With DFT-LDA, we obtain for the (010) surface of CoNiSi2 (space group Pmn21) (5.1 Å film) a work function φ of 5.1 eV.
With DFT (PBEsol), we obtain for monoclinic Co3 F8 Zn1 (space group P2/m) a largest single-site spin moment (m_max) of 2.650 μB.
Calculations on a neutral interstitial Cu atom (Cu_i) in trigonal Se (space group P3121) (cell size N_atoms = 27) with PBE+D3(BJ) yield a maximum host-atom displacement of 0.445 Å.
Calculations on the orthorhombic ordered Sr0.5Ca0.5H2 (0 1 0) surface (space group Pmc21) (d_slab = 13.9 Å) with DFT (PBEsol) yield a CBM depth below vacuum of 1.1 eV.
With DFT (PBEsol), we obtain for the neutral Al self-interstitial (Al_i) in trigonal Al3 As1 Sb2 (space group P3m1) (cell size N_atoms = 36) a maximum host-atom displacement of 0.126 Å.
Calculations on a C dopant on an As site (C_As) (site 1 of 2) in trigonal As2 Ga6 P3 Sb1 (space group P3m1) (on 1 of 6 sublattice sites) with rSCAN (remark: doubtful: the moment doesn't fit the electron count, so bands are partly filled on this k-mesh) yield a total spin magnetic moment of the cell of 0.552 μB and a largest single-site spin moment (m_max) of 0.034 μB.
With LDA (VWN), we obtain for the N1 Ti1 (0 0 1) surface (d_slab = 14.9 Å) a density of states N(E) averaged over approximately EF ± 0.2 eV of 0.472 states/eV per atom.
With DFT (PBEsol), we obtain for a N dopant on an O site (N_O) (6-fold site) in rhombohedral Li7 O6 Ta1 (space group R3) (8.33% N doping) a unit-cell edge length a of 5.569 Å, a lattice constant c of 14.61 Å, an average nearest-neighbor distance at the 6-coordinate dopant site of 2.063 Å and a relative variation of the volume per atom of 1.316 %.
Calculations on the wurtzite ZnTe (10-10) surface (space group P63mc) (d_slab = 7.4 Å) with PBE+D3(BJ) yield a calculated min. direct gap of 2.090 eV. In experiments on ZnTe (P63mc), the band gap is 2.3 eV (nanostructure, micro-photoluminescence of single nanowires at room temperature).
With SevenNet-l3i5 (machine-learned potential), we obtain for cubic S2 Sn1 (space group Fd-3m) a polycrystalline longitudinal sound velocity of 3.897 km/s, a transverse acoustic velocity vT in polycrystalline form of 2.206 km/s and a Debye characteristic temperature from elastic data of 251.8 K.
With AM05, we obtain for eta2-AlCu a density of states N(E) averaged over approximately EF ± 0.4 eV of 0.185 states/eV per atom.
Calculations on the tetragonal ordered Sc0.5In0.5N (1 1 0) surface (space group P4/mmm) (d_slab = 11.5 Å) with PET-OMat-S (machine-learned potential) yield a surface energy of 0.9 J m-2.